Calculated properties

When CsKSb2O4 (space group C2, #5) is calculated with TASK, the calculated band gap E_g is 3.6 eV. When Na2Cd2SSe2 (space group C2/m, #12) is calculated with DFT-r2SCAN, the calculated band gap E_g is 1.7 eV. We ran Hartree-Fock on Ba3Mg2Cu2P4 (space group P-3m1, #164) (lattice parameters set to Ba3Mg2Cu2As4 values) and found that its calculated band gap E_g is 6.2 eV. When TiPtSi (space group P-62m, #189) is calculated with DFT-PBEsol, the calculated band gap E_g is 0.0 eV. We ran DFT-PBEsol on LiAg2Si (space group Fm-3m) (on the lattice of LiCu2Si) and found that its calculated band gap E_g is 0.0 eV. We ran DFT-PBEsol on P4Se3O4 (space group Amm2, #38) and found that its calculated band gap E_g is 0.0 eV. We ran DFT-HSE06 on In2Ga2NSb3 (space group P3m1, #156) (lattice parameters set to In2Al2NSb3 values) and found that its calculated band gap E_g is 0.0 eV. When B2PSb (space group R3m, #160) ((11-20) plane strained biaxially by +4.5%, remaining dimensions unchanged) is calculated with r²SCAN50, the calculated band gap E_g is 2.7 eV. When rutile SnO2 (space group P42/mnm) (-4.5% uniaxial strain along [110]) is calculated with GLLB-SC, the calculated band gap E_g is 3.4 eV. In experiments on unstrained SnO2 (rutile, P42/mnm), the band gap is 3.8 eV (powder, UV-vis-NIR diffuse reflectance). When Zr4CuPd3Al4 (space group P2/m, #10) is calculated with DFT-r2SCAN, the calculated band gap E_g is 0.0 eV. We ran B3PW91 on SrMg5As4 (space group P-3m1, #164) (lattice parameters set to SrMg5P4 values) and found that its calculated band gap E_g is 2.1 eV. We ran DFT-HSE06 on SrCaAg4 (space group Cm, #8) and found that its calculated band gap E_g is 0.0 eV.